## β-TaNO (P21/c), -3.6% uniaxial strain along [001]
CHGNet 0.3.0 (machine-learned potential) results
min. optical phonon freq. at Γ (imag. as negative): 88.75 cm^-1

## monoclinic TaW$_2$Mo (P2/m), uniaxial strain ε = -2% along [010]
PBEsol results
unit-cell parameter a: 2.776 Å
unit-cell edge length b: 4.397 Å
c lattice constant: 5.276 Å
density: 16.88 g cm⁻³
nearest-neighbor distance averaged over all atoms: 2.711 Å
shortest Mo nearest-neighbour distance: 2.705 Å

## Na3SI (R3), on the lattice of Ag3SI
r²SCAN+D4 results
average electron effective mass: 0.28 m0

## rhombohedral MoSeTe (R3m)
rev-vdW-DF2 results
elastic modulus C$_{13}$: 15.66 GPa
elastic modulus C$_{33}$: 45.27 GPa
elastic modulus C$_{44}$: 16.30 GPa
Poisson's ratio (Hill): 0.227

## L12 Fe3Pt (Pm-3m)
PBEsol results
density: 12.11 g cm⁻³
nearest-neighbor distance averaged over all atoms: 2.601 Å
unit-cell parameter a: 3.678 Å
average Pt-site bond length (12 nearest neighbors): 2.601 Å
experiment: a = 3.75 Å (L12 cubic, 300 K)

## tetragonal ordered CdS$_{0.4}$Se$_{0.4}$Te$_{0.2}$ (I-4m2), uniaxial strain ε = -3% along [001]
PET-OMat-S (machine-learned potential) results
average volume per atom: 29 Å^3/atom

## HfZrSi2O8 (Pm), on the lattice of HfZrTi2O8
PBE results
nearest-neighbor distance averaged over all atoms: 1.908 Å
average Si-site bond length (6 nearest neighbors): 1.932 Å

## tetragonal tungsten trisulphide (P4/nmm)
PBEsol results
remark: doubtful
min. optical phonon freq. at Γ (imag. as negative): -94.09 cm^-1

## monoclinic RuPdCo$_2$Ge$_4$ (Pm)
PET-OMat-S (machine-learned potential) results
Voigt–Reuss–Hill shear modulus: 61.99 GPa
polycrystalline Young's modulus (Hill): 163.2 GPa
Poisson's ratio (Hill): 0.317
longitudinal sound speed in the polycrystalline material: 5.138 km/s
polycrystalline shear wave velocity: 2.662 km/s
θ$_D$ from elastic constants: 362.9 K

## orthorhombic CaPbHf$_2$O$_6$ (Pmm2)
PBE+U results
average electron effective mass: 1.00 m0

## tetragonal SrBaHfSnO$_6$ (P4/mmm)
PBEsol results
average volume per atom: 14 Å^3/atom

## orthorhombic CoNiGeSi (Pmn2$_1$), ε$_{biax}$ = -3.6% in the (001) plane
PET-OMat-S (machine-learned potential) results
average volume per atom: 12 Å^3/atom